First-principles data

1. Cs2NaBiCl6 (Fm-3m): DFT-HSE06 atomic volume 33 Å^3/atom; vs expt.: volume 31.87 Å³/atom (298 K, diffraction)
2. beta-NaFeO2-type lithium gallium disulfide: BEEF-vdW atomic volume 21 Å^3/atom; vs expt.: volume 19.90 Å³/atom (diffraction)
3. Na2CdSnS4 (C2): optB86b-vdW atomic volume 26 Å^3/atom
4. fcc iridium (Fm-3m, cubic): optB86b-vdW atomic volume 14 Å^3/atom; vs expt.: volume 14.15 Å³/atom (diffraction)
5. Na7Co2O6 (C2/c, monoclinic): DFT-PBE atomic volume 15 Å^3/atom; vs expt.: volume 14.47 Å³/atom (diffraction)
6. Ba2SmInTe5 (Cmc2_1, orthorhombic): vdW-DF-cx atomic volume 36 Å^3/atom; vs expt.: volume 35.76 Å³/atom (153 K, diffraction)
7. 1T-palladium ditelluride: AM05 atomic volume 24 Å^3/atom; vs expt.: volume 23.90 Å³/atom (113 K, diffraction)
8. Ba3Tb2P4S16 (Pbcn, orthorhombic): HSEsol atomic volume 24 Å^3/atom; vs expt.: volume 24.74 Å³/atom (293 K, diffraction)